Computed values

Formula	Space group	Case	Method	Remark	Result	experiment
La-Y-Mg compound La3Y2Mg3	No. 71	-	r²SCAN	-	mean energy of a set of vacancies 1.36 eV	-
cadmium fluorosulfate (CdS2O6F2)	No. 147	-	r2SCAN+rVV10	-	density 3.29 g/cm³; energy above competing phases -35 meV/atom; cohesive energy 4.05 eV/atom	-
GaY6Te3S2	No. 12	(1 0 -1) surface	r2SCAN+rVV10	-	surface energy 0.8 J/m2	-
rock-salt VH	Fm-3m	(111) surface	r²SCAN	-	surface energy 0.8 J/m2	-
Hf-Ta-Mn compound Hf2TaMn3	No. 57	elements: metals	r2SCAN+rVV10	-	energy of the cheapest swap of two unlike atoms -0.13 eV	-
Y2PS	R-3m	(10-14) surface	r²SCAN	-	surface energy 0.8 J/m2	-
Ca8PbZnFe6Si16O48	C2	-	r2SCAN+U	-	density 3.85 g/cm³; energy above competing phases 25 meV/atom	-
Er3Ag4Sn4	Immm	(121) surface	r²SCAN	on (121), N next to Er, H to Er and Sn	barrier to splitting adsorbed NH3 in r2SCAN 1.28 eV; energy of NH3's fragments side by side in r2SCAN -0.33 eV; transition-state energy for splitting NH3 in r2SCAN -0.066 eV	-
Hf3SnN2	P63/mmc	(10-10) surface	RPBE	-	adsorption energy of whole N2 in RPBE -0.65 eV	-
BeSiAsP	No. 9	-	evGW0	-	computed band gap 2.0 eV	-
Ce2Zn	I4/mmm	(107) surface, slab: large	RPBE	-	adsorption energy of H by RPBE -0.47 eV	-
Cs6MgTe4	P63mc	-	r2SCAN+rVV10	-	formation energy -1.3 eV/atom	-
MgAuZn	Pnma	-	r2SCAN+rVV10	-	mean surface energy of the equilibrium shape 1.13 J/m²; share of the equilibrium shape on its main form of face 23 %; flatness of the equilibrium shape 1.093; elongation of the equilibrium shape 1.01; sphericity of the equilibrium shape 0.95; formation energy of a 5 nm particle -0.241 eV per atom	-
CdYCaNaF8	No. 119	(1 1 1) surface	r²SCAN	-	surface energy 0.6 J/m2	-
zinc nickel tin oxide Zn2Ni3SnO8	No. 12	-	r²SCAN	-	volume 11 Å³/atom	-
ordered CuGaTe1.5S0.5	No. 5	-	HSE06	-	computed band gap 1.5 eV	-
spinel Co2TiO4	Fd-3m	(100) surface	RPBE	-	adsorption energy of H by RPBE 0.61 eV; adsorption energy of OOH by RPBE 3.811 eV; adsorption energy of H less that of OOH by RPBE -3.20 eV	-
hexagonal gallium(II) sulfide	-	-	vdW-DF3-opt2	-	density 3.88 g/cm³; energy above competing phases -91 meV/atom	density = 3.86 g/cm³ (hexagonal (lamellar))
manganese cobalt germanide Mn4Co11Ge5	No. 166	-	r²SCAN	-	volume 12 Å³/atom	-
zavaritskite (bismuth oxyfluoride)	-	-	r²SCAN	-	elongation of the equilibrium shape 1; flatness of the equilibrium shape 2.46; share of the equilibrium shape on its main form of face 54 %; mean surface energy of the equilibrium shape 0.39 J/m²; formation energy of a 5 nm particle -1.891 eV per atom; sphericity of the equilibrium shape 0.80	-
lanthanum aluminum chloride La3AlCl3	No. 221	-	r2SCAN+rVV10	-	formation energy -1.8 eV/atom	-
ordered Mg0.5Zn0.5SnAs2	No. 82	manganese substituting for tin	r2SCAN+rVV10, against HSE06's band edges	-	defect's acceptor level, above the valence-band top 0.39 eV; defect's deepest level, from the nearer band edge 0.39 eV	-
ordered Cd0.25Zn0.75Se	No. 215	-	HSE06	-	computed least direct gap 2.16 eV	Cd0.25Zn0.75Se (alloy, F-43m): band gap = 2.46 eV (film, 15 K, photoluminescence)
Zr4C3O	No. 65	-	r²SCAN	-	density 6.74 g/cm³; energy above competing phases 6 meV/atom; cohesive energy 7.57 eV/atom; states at Fermi level 0.22 per eV per atom	-